Calculated properties

InBiPBr, two-dimensional structure, biaxial in-plane strain ε = +2% by PBE (remark: without LO-TO splitting) -> top optical phonon 244 cm⁻¹
WRuCuAl (Pmmm), under 7.5 GPa by WC -> density of states within about 0.2 eV of the Fermi level 0.460 states/eV per atom, mean Fermi velocity 5.225 10⁵ m/s
TiSiC2 (P3m1) by LDA -> calculated band gap 1.02 eV
Mn3NiN (P4/mmm), +1% uniaxial strain along [110] by PET-OMat-S (machine-learned potential) -> volume 11.2 Å³ per atom [expt.: unstrained Mn3NiN (Pm-3m): volume 11.74 Å³/atom (diffraction)]
ordered In0.25Ga0.25Al0.5P (R3m), under biaxial strain of +0.75% in the (10-10) plane by MACE-MPA-0 (machine-learned potential) -> energy relative to the unstrained cell 1.220 meV/atom, mean in-plane stress, positive in tension 1.171 GPa
cubic PbZrO3 (Pm-3m) by MACE-MPA-0 (machine-learned potential) -> energy relative to the I4/m structure 28.68 meV/atom
ordered Zr0.75Ti0.25O2 (I-42m) by PBE+SOC -> volume 11.3 Å³ per atom
YVCu2Si4 (P4mm) by PET-MAD-S 1.6 (machine-learned potential) -> bulk modulus 117 GPa
MoIr (R-3m), +4.5% biaxial strain in the (0001) plane by PBEsol -> density of states within about 0.2 eV of the Fermi level 0.883 states/eV per atom, mean Fermi velocity 5.869 10⁵ m/s, energy relative to the unstrained cell 110.7 meV/atom, mean in-plane stress, positive in tension 25.04 GPa
Sb2STe2, sheet by HSE06@PBE (remark: doubtful) -> electron affinity 4.58 eV
RuBC (P-6m2) by PBEsol -> density of states within about 0.2 eV of the Fermi level 0.827 states/eV per atom, mean Fermi velocity 3.765 10⁵ m/s, spin polarisation near the Fermi level -3.04 %, largest spin moment on one atom 0.668 μB
ordered In0.125Ga0.875Se0.5S0.5 (Cm), +1% strain applied along the [010] axis by PBE+D3 -> calculated band gap 0.85 eV
Pt3Pd5 (Cmm2), under biaxial strain of +1% in the (001) plane by PBEsol -> lattice constant a 5.549 Å, lattice constant b 7.848 Å, lattice constant c 5.443 Å, density 15.65 g/cm³, mean distance to the nearest neighbour 2.714 Å, shortest distance from Pd to its first shell of neighbours 2.710 Å
MnFe3Ni12 (P4/mmm) by SevenNet-0 (machine-learned potential) -> energy of formation -0.04 eV per atom
IrCoSi2 (P21), +2% strain applied along the [100] axis by PBEsol -> longest distance from Co to its first shell of neighbours 2.910 Å, mean transverse strain -0.722 %
ordered Ge0.25Si0.75O2 (P-4), +3% strain applied along the [100] axis by PBEsol -> calculated smallest direct gap 5.090 eV
MgGeO2 (Amm2), under 10 GPa by PBEsol -> volume 10.5 Å³ per atom
ordered W0.5Mo0.5S2 (P-6m2), uniaxially strained by +1.5% along [0001], zero transverse strain by r2SCAN+D3(BJ) -> lowest optical phonon at the zone centre (negative if imaginary) 26.09 cm⁻¹
ordered Mg0.25Hg0.25Zn0.5Te (P-4m2), -0.75% strain applied along the [100] axis by PBE -> lattice constant c 12.88 Å, density 5.555 g/cm³, mean distance to the nearest neighbour 2.727 Å, shortest distance from Zn to its first shell of neighbours 2.687 Å, longest distance from Zn to its first shell of neighbours 2.703 Å, mean transverse strain 0.220 %
BaPI (Cc) by PBEsol -> lowest optical phonon at the zone centre (negative if imaginary) 36.97 cm⁻¹
KLaSn2O6 (P4/mmm) by optB86b-vdW (remark: doubtful) -> hole mass (harmonic mean over directions) 2.071 m_e
GeCO4 (C2) by PBE -> mean electron mass 0.63 electron masses
GeHfO4 (P63mc), P3m1 configuration, 100% heteroatomic pairs by r2SCAN -> energy relative to the P-6m2 order -17.24 meV/atom
Pb3Ta3C4Ge2 (P3m1), fixed Sn3Ta3C4Ge2 cell by rev-vdW-DF2 -> mean distance to the nearest neighbour 2.194 Å, mean distance from the Pb site to its first shell of neighbours 2.296 Å